Crystal & Symmetry & Case & measured & Theory & Calculated band-gap energy [eV] \\
\hline
ordered W₀.₅Mo₀.₅Te₂ & P6̄m2, hexagonal & - & - & HSE06 & 1.15 \\
GaOF & Pna21 & - & - & r2SCAN+D4 & 3.44 \\
Sc₂HfSe₃S & Amm2, orthorhombic & - & - & r2SCAN+rVV10 & 0.00 \\
Na5LuW4O16 & I41/a & - & - & HSE06 & 6.10 \\
ZrICl & C2/m, monoclinic & - & - & r2SCAN & 0.66 \\
YRhC₂ & Amm2, orthorhombic & - & - & r2SCAN & 0.00 \\
Ca₂PtSiI & R3m, rhombohedral & - & - & r2SCAN & 0.00 \\
Cd2ScSbO6 & R3 & - & - & HSE06 & 3.68 \\
Sr₈Al₁₂O₂₁Te₂ & P1, triclinic & - & - & HSE06 & 2.28 \\
BiHg₂F₅ & Pmc2₁, orthorhombic & - & - & HSE06 & 3.63 \\
lanthanum(III) chloride & Pm3̄m, cubic & - & LaCl3 (P63/m): band gap 7.0 eV & HSE06 & 4.04 \\
chalcopyrite zinc tin diarsenide & I4̄2d, tetragonal & start: r²SCAN & band gap 0.73 eV & GW (G₀W₀@r2SCAN) & 0.69 \\